DFT results

compound; space group; case; method; result; measured
ClH2Na2Sb; Pm; -; DFT (PBE); "lattice constant a 4.337 Å; lattice constant b 4.031 Å; lattice constant c 8.019 Å; density 2.436 g/cm³; mean distance to the nearest neighbour 2.249 Å; β of the conventional cell 93.79 °"; -
α-BeCl2; -; +3% uniaxial strain along [001]; r²SCAN+D3(BJ); "lattice constant a 5.162 Å; lattice constant b 9.557 Å; lattice constant c 5.357 Å; density 2.008 g/cm³; mean distance to the nearest neighbour 2.037 Å; shortest distance from Be to its first shell of neighbours 2.037 Å"; "BeCl2 (Ibam): a = 5.285, b = 9.807, c = 5.227 Å (diffraction, on the paper's own axes); unstrained BeCl2 (orthorhombic, Ibam): density = 1.9 g/cm³ (298 K)"